SnPbSi4C5Ge (Pm, No. 6) / DFT-PBE / enthalpy of mixing ΔH_mix from the Pm end members Sn2Si4C5Ge and Pb2Si4C5Ge: -9.300 meV per atom
PdSeS (Pca21), (100) surface, 5.7 Å film / DFT-PBE / calculated E_g: 0.00 eV; vs measured: bulk PdSeS (alloy, Pbca): band gap 0.65 eV
Pt3Se2S4, freestanding sheet / MS2 / CBM depth below vacuum: 4.37 eV
PdTa2S4Se2 (Cm, No. 8), freestanding sheet, 2 layers / PBE+D3(BJ) / average DOS within approximately ±0.2 eV of the Fermi level: 0.150 states/eV per atom
ordered AgBr0.75Cl0.25 (Pm-3m, No. 221) / DFT-PBE / average high-frequency dielectric constant: 5.679 / long-wavelength index of refraction (isotropic average): 2.383 / refractive index difference n_e − n_o: 0.000
Cd3SSeTe(100) slab (Imm2, No. 44), 8.9 Å film / DFT-PBE / CBM depth below vacuum: 4.29 eV
2H-SnS2 (P-3m1) / PBE+D3(BJ) / lattice constant a: 3.668 angstrom / lattice constant c: 5.785 angstrom / mass per unit volume: 4.503 g cm⁻³ / nearest-neighbor distance averaged over all atoms: 2.583 angstrom / average spacing between adjacent layers: 5.785 angstrom; vs measured: a = 3.648, c = 5.899 Å (hexagonal), density 4.5 g/cm³ (berndtite, synthetic)
ordered Ga0.5Al0.5N (R-3m, No. 166) / DFT-PBEsol / volume: 8.9 A^3/atom
1T-SnSe2 (P-3m1, No. 164), freestanding sheet, 4 layers / DFT (LDA) / calculated E_g: 0.42 eV; vs measured: SnSe2 (P-3m1): band gap 1.0 eV (n-type)
ordered GaSe0.5S0.5, freestanding sheet / DFT (LDA) (remark: doubtful) / CBM depth below vacuum: 3.63 eV
CoNiGeSi (P21), (100) surface, 4.6 Å film / r²SCAN+rVV10 / calculated E_g: 0.00 eV
TiS, thin (10-10)-oriented layer, about 8 Å thick, with Te for the outermost S / DFT (LDA) / magnetic moment per atom: 0.00 μ_B/atom
ZnTe(110) slab, 4.4 Å film / DFT-PBE / ionization potential (IP): 5.40 eV; vs measured: ionisation energy 5.76 eV ((110) face)
TiWN2 (Cm, No. 8) / MS2 (remark: doubtful) / average DOS within approximately ±0.4 eV of the Fermi level: 0.217 states/eV per atom
Hf6S10TeSe, freestanding sheet / DFT-PBEsol (remark: doubtful: it includes the strain energy of another functional's geometry) / E_mix (reference: Hf3S5Se and Hf3S5Te sheets of the same type): -0.518 meV per atom
CsAlO2 (I41/amd), Hg substituting for Al, under -1% of biaxial strain in the (001) plane, 1 in 8 / LAK / net spin magnetization integrated over the cell: 1 μB / largest on-site spin moment: 0.144 μB
MgCdS2 (P3m1), (11-20) surface, 6.2 Å film / DFT-HSE06 / ionization potential (IP): 6.87 eV
Hf2GeN4 (Imma, No. 74) / DFT-r2SCAN / mass per unit volume: 9.453 g cm⁻³ / nearest-neighbor distance averaged over all atoms: 2.037 angstrom / lattice constant a: 6.051 angstrom / lattice constant b: 6.326 angstrom / lattice constant c: 8.914 angstrom / avg. distance from Ge to its 4 NNs: 2.041 angstrom
W2MoSi6(001) slab (C222, No. 21), 19.8 Å film / DFT-r2SCAN / surface formation energy: 2.09 J/m2
Cs4Sn3PbCl12 (Im-3m, No. 229) / MACE-MPA-0 (machine-learned potential) / heat of formation: -1.59 eV/atom
HfZrTi2O8 (P2, No. 3), neutral missing oxygen atom (site 2 of 4), 24-atom cell, from the pure elements / DFT-r2SCAN / energy of formation: 6.27 eV
Al3As2Sb (Imm2, No. 44) / PET-OMAD-S (machine-learned potential) (remark: without LO-TO splitting) / ω_max(Γ): 346 1/cm
ordered Hf0.5Zr0.5O2(010) slab (Pc, No. 7), 5.2 Å film / DFT-PBE / CBM depth below vacuum: 3.34 eV
Ga6Te3SeS2, freestanding sheet / DFT (LDA) / E_mix (reference: Ga2TeSe and Ga2TeS sheets of the same type): 0.511 meV per atom